First-principles data

## CaLaIrO6 in No. 163
DFT (r2SCAN) results
unsigned quadrupole coupling constant (QCC) of La: 2.05 MHz
La NQR frequency ν_NQR (highest line): 0.438 MHz
electric field gradient (EFG) Vzz at oxygen nuclei: 6.24 ×10²¹ V/m²
O quadrupolar asymmetry parameter ηQ: 0.30
unsigned quadrupole coupling constant (QCC) of O: 3.86 MHz
O NQR frequency ν_NQR (highest line): 1.14 MHz

## Hf4ZrZn in No. 123
DFT (r2SCAN) results
unscreened free-carrier plasma energy ħω_p: 4.06 eV
lowest principal unscreened plasma frequency: 2.93 eV
ħω of the lowest plasmon: 16.39 eV
plasmonic quality factor −ε1/ε2 at 633 nm: 0.03
solar absorptance αs (opaque): 41 %
visible light transmittance of a 10 nm film: 25 %

## Ba3Pd4In2 in No. 12
DFT (r2SCAN) results
In 5p orbital occupancy per atom: 2.2
EF-referenced center of mass of the occupied In 5p partial DOS: -2.32 eV

## C4H14Ga2N2Se5 in No. 15
r²SCAN+rVV10 results
average electron effective mass: 0.69 m_0

## TiV3N4 in Pm-3m
DFT (r2SCAN) results
B0: 281 GPa

## LiEuIrH6 in F-43m
DFT (r2SCAN) results
energy above the convex hull: 0.0 meV atom⁻¹
cohesive energy: 3.39 eV/atom
density: 6.33 g/cm³
formation energy per atom including spin-orbit coupling: -0.623 eV/atom

## Sr2Mn3O8 in No. 12
r²SCAN+U results
average electron effective mass: 3.90 m_0

## La2Pd4Al3 in No. 64
DFT (r2SCAN) results
La 5d contribution to N(EF) in states per eV per La atom: 0.91
La 4f contribution to N(EF) in states per eV per La atom: 0.095
Pd 4d contribution to N(EF) in states per eV per Pd atom: 0.28
Al 3p contribution to N(EF) in states per eV per Al atom: 0.60

## Hf3RuN in No. 63
DFT (r2SCAN) results
unscreened free-carrier plasma energy ħω_p: 2.70 eV
lowest principal unscreened plasma frequency: 1.73 eV
ħω of the lowest plasmon: 15.13 eV
solar absorptance αs (opaque): 47 %
visible light transmittance of a 10 nm film: 25 %
width of the photon-energy range with hyperbolic dispersion: 0.00 eV

## NaGeNbO5 in No. 14
DFT (r2SCAN) results
E_f: -2.40 eV/atom

## Zr6PtSn in Pm-3
DFT (r2SCAN) results
Zr 4d orbital occupancy per atom: 3.1
EF-referenced center of mass of the occupied Zr 4d partial DOS: -1.40 eV
Pt 5d orbital occupancy per atom: 8.8
EF-referenced center of mass of the occupied Pt 5d partial DOS: -3.45 eV
Sn 5s orbital occupancy per atom: 1.3
EF-referenced center of mass of the occupied Sn 5s partial DOS: -8.17 eV

## AgAu4Sn in No. 12
DFT (r2SCAN) results
elastic constant C11: 144 GPa
elastic constant C12: 117 GPa
elastic constant C13: 106 GPa
elastic constant C22: 133 GPa
elastic constant C23: 112 GPa
elastic constant C33: 112 GPa

## RbBa2ReN4 in No. 4
DFT (r2SCAN) results
Rb 4p orbital occupancy per atom: 6.0
occupied Rb 4p band center relative to the valence band maximum: -10.78 eV
Ba 5p orbital occupancy per atom: 6.0
occupied Ba 5p band center relative to the valence band maximum: -11.84 eV
Re 5d orbital occupancy per atom: 4.5
occupied Re 5d band center relative to the valence band maximum: -3.64 eV

## Y2RuAg in No. 225
DFT (r2SCAN) results
remark: metallic, and in good metals electrons carry most of the heat
B/G ratio: 2.76
speed of sound (longitudinal): 4.36 km s⁻¹
transverse elastic wave velocity vt: 2.16 km s⁻¹
mean acoustic wave velocity: 2.42 km s⁻¹
Debye temperature: 260 K
κL,min: 0.63 W/m-K

## LaNi9Ge4 in No. 140
DFT (r2SCAN) results
L*: 77
CIELAB a*: 1
b*: 7
chroma C*: 8

## Sr3Ni2Zn9 in Immm
DFT (r2SCAN) results
worst-axis resistivity scaling figure of merit ρ0 × λ: 22.1 ×10⁻¹⁶ Ω m²

## Cs2TlCa2F7 in No. 139
DFT (r2SCAN) results
average electron effective mass: 0.82 m_0

## CaNi2O4 in No. 57
r²SCAN+U results
calculated direct band gap: 0.52 eV

## FeU2S5 in No. 15
DFT (r2SCAN) results
Bader partial charge averaged over Fe sites: 1.13 e
Bader partial charge averaged over U sites: 2.14 e
Bader partial charge averaged over S sites: -1.08 e

## Ti4Nb2Ga3C3 in C2/c
DFT (r2SCAN) results
Ga 4p orbital occupancy per atom: 2.2
EF-referenced center of mass of the occupied Ga 4p partial DOS: -2.67 eV
C 2p orbital occupancy per atom: 3.3
EF-referenced center of mass of the occupied C 2p partial DOS: -3.92 eV

## RbGdW2O8 in C2/c
DFT (r2SCAN) results
volume per atom: 13.6 Å³ per atom
observed: volume 13.53 Å³/atom (293 K, diffraction)

## Ho5Os4Ge10 in No. 127
DFT (r2SCAN) results
shear modulus: 52.8 GPa
tensile modulus: 139 GPa
Poisson ratio (ν): 0.32
density: 10.6 g/cm³
bulk modulus of elasticity: 129 GPa
AU: 0.37

## BaNiNpS3 in Cmcm
DFT (r2SCAN) results
energy above the convex hull: 0.0 meV atom⁻¹
cohesive energy: 5.15 eV/atom
density: 6.44 g/cm³
formation energy per atom including spin-orbit coupling: -1.818 eV/atom

## ScPoI in No. 59
hybrid DFT (HSE06) results
calculated bandgap energy: 1.01 eV

## Eu3As2S8 in No. 167
r²SCAN+rVV10 results
Bader partial charge averaged over Eu sites: 1.58 e
Bader partial charge averaged over As sites: 1.13 e
Bader partial charge averaged over S sites: -0.88 e

## K4TlCe3Se8 in No. 166
r²SCAN+rVV10 results
N(EF) with SOC: 0.98 per eV per atom

## KNa4CuO2Se in No. 123
DFT (r2SCAN) results
electric field gradient (EFG) Vzz at oxygen nuclei: 3.69 ×10²¹ V/m²
O quadrupolar asymmetry parameter ηQ: 0.00
unsigned quadrupole coupling constant (QCC) of O: 2.28 MHz
O NQR frequency ν_NQR (highest line): 0.685 MHz
electric field gradient (EFG) Vzz at selenium nuclei: 9.86 ×10²¹ V/m²
Se quadrupolar asymmetry parameter ηQ: 0.00

## Ba6Au2TlI3 in No. 12
r²SCAN+rVV10 results
volume per atom: 42.0 Å³ per atom

## CuAg2Ga8 in No. 71
DFT (r2SCAN) results
Bader partial charge averaged over Cu sites: -0.43 e
Bader partial charge averaged over Ag sites: -0.31 e
Bader partial charge averaged over Ga sites: 0.13 e

## Ti3Cu4In in No. 123
DFT (r2SCAN) results
width of the photon-energy range with hyperbolic dispersion: 0.00 eV
average interband dielectric loss factor ε″ over the 800–2500 nm band: 32

## BaYBSe4 in P21/m
r²SCAN+rVV10 results
calculated bandgap energy: 1.70 eV

## ScPd4Au in No. 65
DFT (r2SCAN) results
electric field gradient (EFG) Vzz at scandium nuclei: 0.51 ×10²¹ V/m²
Sc quadrupolar asymmetry parameter ηQ: 0.02
unsigned quadrupole coupling constant (QCC) of Sc: 2.70 MHz
Sc NQR frequency ν_NQR (highest line): 0.578 MHz